DFT results

We ran DFT-r2SCAN on CaFNSr (R3m) and found that its atomic volume is 17.7 Å³ per atom.
We ran LAK on Mg3RhSc2 (P4/mmm) and found that its atomic volume is 21.2 Å³ per atom.
When AuNiSrZn (R3m) is calculated with DFT-PBEsol, the atomic volume is 21.0 Å³ per atom.
When Y2Ir2Cd (Immm) is calculated with DFT-HSE06, the atomic volume is 21.4 Å³ per atom.
When AgO2Pd (Pmmm) is calculated with rev-vdW-DF2, the atomic volume is 13.7 Å³ per atom.
We ran vdW-DF-cx on Au2RuZr (P4/mmm) and found that its atomic volume is 16.7 Å³ per atom.
We ran Stillinger-Weber (force field) on zinc-blende TeZn (+2.25% (111) biaxial strain) and found that its atomic volume is 29.1 Å³ per atom. In the lab, unstrained TeZn (F-43m) shows a volume of 28.22 Å³/atom (diffraction).
When BaSi2 (P6/mmm) (+0.5% axial strain in the [11-20] direction) is calculated with AM05, the atomic volume is 24.3 Å³ per atom. As measured, unstrained BaSi2 (P6/mmm) has a volume of 26.87 Å³/atom (diffraction).
We ran PET-OMAD-S (machine-learned potential) on AlB3N4 (P-43m) (+1.5% axial strain in the [111] direction) and found that its atomic volume is 7.0 Å³ per atom.
We ran AM05 on AlC2Nb3 (P63/mmc) and found that its atomic volume is 13.2 Å³ per atom.
We ran DFT (LDA) on RuPb (Pm-3m) and found that its atomic volume is 17.3 Å³ per atom.
When Mo3Ta5 (Im-3m) is calculated with DFT-PBEsol, the atomic volume is 16.6 Å³ per atom.
When AlNbO4 (Cmmm) is calculated with r2SCAN+D3(BJ), the atomic volume is 10.2 Å³ per atom.
We ran TM on In3Pd2 (P-3m1) (+2.4% axial strain in the [0001] direction) and found that its atomic volume is 19.8 Å³ per atom.
We ran DFT-PBEsol on In4As2NP (Cm) (at 1 GPa) and found that its atomic volume is 23.5 Å³ per atom.
When HfSe2TaTe2 (P2/m) is calculated with HSE06+D3(BJ), the atomic volume is 23.9 Å³ per atom.